First-principles data

- BaNi2P2 [I4/mmm]: DFT (PBE) average volume per atom 18.7 Å^3/atom
- CuAu-ordered InGaP2 [P-4m2]: CHGNet 0.3.0 (machine-learned potential) average volume per atom 23.0 Å^3/atom
- Ru [Fm-3m]: DFT-LDA average volume per atom 13.1 Å^3/atom; vs measured: Ru (P63/mmc): volume 13.57 Å³/atom (diffraction)
- Hf5N6Zr [C2/m, no. 12]: MACE-MPA-0 (machine-learned potential) average volume per atom 11.8 Å^3/atom
- ordered Sn0.25Ge0.75 [P3m1, no. 156]: PET-OMat-S (machine-learned potential) average volume per atom 27.0 Å^3/atom
- BaBi3Sb3Sr [P-4m2, no. 115]: DFT (PBEsol) average volume per atom 30.4 Å^3/atom
- In6Al2Sb5As3 [C2]: AM05 average volume per atom 31.1 Å^3/atom
- YScInN3 [Imm2]: DFT (PBEsol) average volume per atom 12.7 Å^3/atom